Simulation summary

DFT (r2SCAN) predicts that a Ti7WRu6(01-12) slab (R-3, rhombohedral) has a work function of 3.94 eV.
DFT (r2SCAN) predicts that CrCoPt6 (Fm-3m, cubic) (remark: the magnetic order is undecided) has a magnetic moment of 0.78 μB/atom.
r2SCAN+rVV10 gives BiZn3O3F5 (P2/m, monoclinic) a volume of 11.9 Å³/atom.
DFT (r2SCAN) predicts that a Ba21OSe6S8F12(2-1-14) slab (P-31m, trigonal) has an adsorption energy of whole H2 in r2SCAN of -0.14 eV.
revTPSS predicts that NiAs-type nickel antimonide has a volume of 17.1 Å³/atom. In the lab, NiSb (P63/mmc) shows a volume of 17.28 Å³/atom (diffraction).
r2SCAN+D4 gives the (1 0 1) surface of (C16H17ONSe)(C16H17O2N) (P1, triclinic) a surface energy of 0.13 J/m2.
hybrid DFT (HSE06) gives KSr2Hf2TiON5 (P4/nmm, tetragonal) a calculated band gap of 1.95 eV.
r2SCAN+rVV10 predicts that Ra2InSb2F (P212121) has a shear modulus of 17 GPa and a Young's modulus of 43 GPa.
DFT (r2SCAN) predicts that LiAlSi2C3 (Cmc2_1, orthorhombic) has a shear modulus of 165 GPa and a Young's modulus of 381 GPa.
r2SCAN+rVV10 predicts that HgScInSnS6 (P2/c, monoclinic) has a density of 4.78 g/cm³, an energy above competing phases of 39 meV/atom and a cohesive energy of 3.88 eV/atom.
DFT (r2SCAN) predicts that Ga4O5 (P-1, triclinic) (NSP calculation) has a density of 5.88 g/cm³ and a cohesive energy of 4.66 eV/atom.
r2SCAN+rVV10 predicts that Mg2TlSn2As5 (C222) has a volume of 27.8 Å³/atom.
DFT (r2SCAN) gives TiBe2C2 (P-3m1, trigonal) a formation energy of -0.55 eV/atom.
r2SCAN+U+rVV10 gives Ba2NiF6 (I4/mmm) a largest atomic moment of 1.71 μB, a magnetisation of 0.00 T and a lead of parallel spins over the best other order of -51 meV per magnetic atom. In experiments on it, the ordered moment is 1.9 μB (tetragonal, for Ni, 4.2 K).
r2SCAN+rVV10 predicts that PtSnO4 (Pnma, orthorhombic) has a volume of 11.7 Å³/atom.
hybrid DFT (HSE06) predicts that KLiCuPO4 (P1) has a calculated least direct gap of 4.18 eV, a density of 3.09 g/cm³ and an energy above competing phases of 68 meV/atom.